First-principles data

compound  symmetry  system  method  result  measured
AgIn2  I4/mmm  -  GGA-PBEsol  lattice constant a 3.150 Å; lattice constant c 13.03 Å; density 8.673 g/cm³; mean distance to the nearest neighbour 2.989 Å  -
orthorhombic Pt₃Zn₃AlSn  Amm2  at a pressure of 12 GPa  GGA-PBE  lattice constant a 4.127 Å; lattice constant b 7.122 Å; lattice constant c 8.067 Å; density 12.98 g/cm³; mean distance to the nearest neighbour 2.578 Å; shortest distance from Pt to its first shell of neighbours 2.504 Å  -
cubic RbCdF₃  Pm3̄m  -  GGA-PBE  lattice constant a 4.503 Å; density 4.636 g/cm³; mean distance to the nearest neighbour 2.438 Å; shortest distance from Cd to its first shell of neighbours 2.251 Å; longest distance from Cd to its first shell of neighbours 2.251 Å  a = 4.398 Å (cubic perovskite, x-ray diffraction), density 4.971 g/cm³ (perovskite (cubic), 298 K, X-ray)
tetragonal AlTaO₄  P4̄m2  at a pressure of 2.5 GPa  GGA-PBEsol  lattice constant a 3.376 Å; lattice constant c 5.075 Å; density 7.805 g/cm³; mean distance to the nearest neighbour 1.907 Å; mean distance from the Al site to its 8 nearest neighbours 2.132 Å  AlTaO4 (alumotantite, Pbcn) at ambient pressure: density 7.47 g/cm³
BCT-ZnO  -  at a pressure of 1.5 GPa  GGA-PBEsol  lattice constant a 5.497 Å; lattice constant c 3.247 Å; density 5.508 g/cm³; mean distance to the nearest neighbour 1.934 Å; shortest distance from Zn to its first shell of neighbours 1.934 Å; longest distance from Zn to its first shell of neighbours 2.005 Å  ZnO (P63mc) at ambient pressure: density 5.61 g/cm³ (bulk)
monoclinic NaMnF₄  P2₁/c  moments aligned ferromagnetically  GGA-PBE  lattice constant a 5.837 Å; lattice constant b 5.005 Å; lattice constant c 5.930 Å; density 3.119 g/cm³; mean distance to the nearest neighbour 1.942 Å; β of the conventional cell 108.9 °  NaMnF4 (P21/c): a = 5.736, b = 4.892, c = 5.748 Å (single crystal, single-crystal X-ray diffraction, on the paper's own axes)
monoclinic MnFe₂Pd₃Ni₆  Pm  -  GGA-PBEsol  lattice constant a 5.139 Å; lattice constant b 3.618 Å; lattice constant c 8.096 Å; density 9.746 g/cm³; mean distance to the nearest neighbour 2.487 Å; β of the conventional cell 108.5 °  -
hexagonal ordered Ta₀.₅Nb₀.₅STe  P6̄m2  (0001)-plane biaxial strain: +3%  PBE+D3(BJ)  lattice constant a 3.549 Å; lattice constant c 12.06 Å; density 7.491 g/cm³; mean distance to the nearest neighbour 2.650 Å; shortest distance from Te to its first shell of neighbours 2.779 Å; longest distance from Te to its first shell of neighbours 2.779 Å  -
monoclinic TiSiO₄  P2  (010)-plane biaxial strain: +3%  GGA-PBE  lattice constant a 6.102 Å; lattice constant b 5.282 Å; lattice constant c 9.664 Å; density 2.239 g/cm³; mean distance to the nearest neighbour 1.690 Å; shortest distance from Si to its first shell of neighbours 1.638 Å  -
monoclinic ordered W₀.₂₅Mo₀.₇₅Se₀.₅Te₁.₅  Cm  uniaxially strained by -1.5% along [010]  rev-vdW-DF2  lattice constant a 28.50 Å; lattice constant b 3.425 Å; lattice constant c 6.034 Å; density 8.028 g/cm³; mean distance to the nearest neighbour 2.636 Å; shortest distance from W to its first shell of neighbours 2.546 Å  -
tetragonal YNi₄Al₈  I4/mmm  -  GGA-PBE  lattice constant a 8.589 Å; lattice constant c 5.091 Å  -
monoclinic SbFeO₂F₂  C2/c  (100)-plane biaxial strain: +1%  r²SCAN  lattice constant a 11.82 Å; lattice constant b 5.027 Å; lattice constant c 5.545 Å; density 5.137 g/cm³; mean distance to the nearest neighbour 1.966 Å; shortest distance from F to its first shell of neighbours 1.984 Å  SbFeO2F2 (C2/c): a = 11.913, b = 4.96, c = 5.5 Å (single crystal, 293 K, single-crystal X-ray diffraction, on the paper's own axes)
Sb4Se2STe3  Cm  +4.5% biaxial strain in the (010) plane  GGA-PBEsol  lattice constant a 19.14 Å; lattice constant b 4.094 Å; lattice constant c 7.748 Å; density 5.859 g/cm³; mean distance to the nearest neighbour 2.733 Å; shortest distance from S to its first shell of neighbours 2.567 Å  -
orthorhombic YNiSn  Pnma  -  GGA-PBE  lattice constant a 7.145 Å; lattice constant b 4.464 Å; lattice constant c 7.688 Å  a = 7.135, b = 4.448, c = 7.675 Å (diffraction, on the paper's own axes)
rhombohedral ordered Cd₀.₅Zn₀.₅Te  R3m  -  GGA-PBE  lattice constant a 4.518 Å; lattice constant c 22.27 Å; density 5.480 g/cm³; mean distance to the nearest neighbour 2.726 Å; shortest distance from Zn to its first shell of neighbours 2.674 Å; longest distance from Zn to its first shell of neighbours 2.734 Å  -
monoclinic YSc₃InN₅  Cm  (010)-plane biaxial strain: -1%  GGA-PBEsol  lattice constant a 10.67 Å; lattice constant b 3.274 Å; lattice constant c 7.850 Å; density 5.687 g/cm³; mean distance to the nearest neighbour 2.231 Å; shortest distance from In to its first shell of neighbours 2.239 Å  -
TiTa2IrCo8  Cm  -1% biaxial strain in the (001) plane  GGA-PBE  lattice constant a 8.853 Å; lattice constant b 5.145 Å; lattice constant c 6.351 Å; density 12.33 g/cm³; mean distance to the nearest neighbour 2.532 Å; shortest distance from Ta to its first shell of neighbours 2.529 Å  -
monoclinic VTiNbO₆  Cm  (001)-plane biaxial strain: +3%  GGA-PBE  lattice constant a 14.95 Å; lattice constant b 3.112 Å; lattice constant c 4.646 Å; density 4.420 g/cm³; mean distance to the nearest neighbour 1.953 Å; shortest distance from O to its first shell of neighbours 1.861 Å  -
hexagonal Na₂AlBC₂  P6̄m2  at a pressure of 2 GPa  GGA-PBEsol  lattice constant a 3.147 Å; lattice constant c 8.505 Å; density 2.453 g/cm³; mean distance to the nearest neighbour 2.113 Å; shortest distance from C to its first shell of neighbours 1.817 Å; longest distance from C to its first shell of neighbours 1.817 Å  -
monoclinic LuTiO₃Cl  C2/m  (010)-plane biaxial strain: +1.6%  GGA-PBE  lattice constant a 10.09 Å; lattice constant b 3.798 Å; lattice constant c 9.774 Å; density 5.651 g/cm³; mean distance to the nearest neighbour 2.087 Å; shortest distance from Lu to its first shell of neighbours 2.137 Å  -
WSiC2  P3m1  -3% biaxial strain in the (0001) plane  GGA-PBE  lattice constant a 3.011 Å; lattice constant c 11.34 Å; density 8.800 g/cm³; mean distance to the nearest neighbour 1.913 Å; shortest distance from Si to its first shell of neighbours 1.848 Å; longest distance from Si to its first shell of neighbours 1.925 Å  -
rhombohedral Be₇EuAu₃  R3̄c  -  PBE+U  lattice constant a 7.298 Å; lattice constant c 20.80 Å  -
trigonal TaNb₂WC₂  P3m1  (0001)-plane biaxial strain: -3%  GGA-PBE  lattice constant a 3.024 Å; lattice constant c 19.91 Å; density 12.10 g/cm³; mean distance to the nearest neighbour 2.149 Å; shortest distance from W to its first shell of neighbours 2.118 Å; longest distance from W to its first shell of neighbours 2.119 Å  -
tetragonal ordered Ba₀.₅Sr₀.₅TiO₃  P4/mmm  -  GGA-PBEsol  lattice constant a 5.576 Å; lattice constant c 3.937 Å; density 5.652 g/cm³; mean distance to the nearest neighbour 2.131 Å; shortest distance from O to its first shell of neighbours 1.969 Å; longest distance from O to its first shell of neighbours 1.972 Å  -
orthorhombic ordered Ge₀.₃₇₅Si₀.₆₂₅  Amm2  uniaxially strained by -1.6% along [010]  LDA  lattice constant a 3.883 Å; lattice constant b 7.628 Å; lattice constant c 11.01 Å; density 3.649 g/cm³; mean distance to the nearest neighbour 2.352 Å; shortest distance from Si to its first shell of neighbours 2.336 Å  -
MnCoNi6  P4/mmm  -  GGA-PBE  lattice constant a 3.545 Å; lattice constant c 7.120 Å; density 8.650 g/cm³; mean distance to the nearest neighbour 2.488 Å; shortest distance from Ni to its first shell of neighbours 2.482 Å; longest distance from Ni to its first shell of neighbours 2.542 Å  -
orthorhombic HgGeSe₂  Pmn2₁  (001)-plane biaxial strain: -1.2%  GGA-PBEsol  lattice constant a 3.869 Å; lattice constant b 4.505 Å; lattice constant c 10.57 Å; density 7.771 g/cm³; mean distance to the nearest neighbour 2.486 Å; shortest distance from Se to its first shell of neighbours 2.425 Å  -
rhombohedral PbCdSeTe  R3m  -  r²SCAN  lattice constant a 4.329 Å; lattice constant c 21.20 Å; density 7.619 g/cm³; mean distance to the nearest neighbour 2.986 Å; shortest distance from Se to its first shell of neighbours 2.898 Å; longest distance from Se to its first shell of neighbours 3.103 Å  -
monoclinic Sr₂ZrCN₄  C2/m  -  GGA-PBE  lattice constant a 11.54 Å; lattice constant b 3.028 Å; lattice constant c 6.438 Å; density 4.975 g/cm³; mean distance to the nearest neighbour 2.134 Å; β of the conventional cell 97.14 °  -
rhombohedral ordered Ga₀.₇₅Al₀.₂₅As  R3m  -  GGA-PBEsol  lattice constant a 4.008 Å; lattice constant c 39.25 Å; density 4.889 g/cm³; mean distance to the nearest neighbour 2.452 Å; shortest distance from As to its first shell of neighbours 2.450 Å; longest distance from As to its first shell of neighbours 2.461 Å  -
rhombohedral ordered In₀.₅Ga₀.₅P₀.₅As₀.₅  R3m  -  GGA-PBEsol  lattice constant a 4.069 Å; lattice constant c 20.13 Å; density 5.014 g/cm³; mean distance to the nearest neighbour 2.469 Å; shortest distance from Ga to its first shell of neighbours 2.442 Å; longest distance from Ga to its first shell of neighbours 2.450 Å  -
trigonal In₄AlBN₆  P3m1  at a pressure of 16 GPa  GGA-PBEsol  lattice constant a 3.235 Å; lattice constant c 15.89 Å; density 6.702 g/cm³; mean distance to the nearest neighbour 1.902 Å; shortest distance from In to its first shell of neighbours 2.055 Å; longest distance from In to its first shell of neighbours 2.102 Å  -